With DFT-LDA, we obtain for ZnBi in Pbca a mean atomic volume of 25.5 Å³ per atom. In experiments on ZnBi (P63mc), the volume is 33.44 Å³/atom (diffraction).
With rev-vdW-DF2, we obtain for Sn2SeTe in Pmn21, #31 (remark: doubtful: the gap is so narrow that the bands may be inverted) a harmonic average of the effective mass of holes over crystal directions of 0.201 m_0.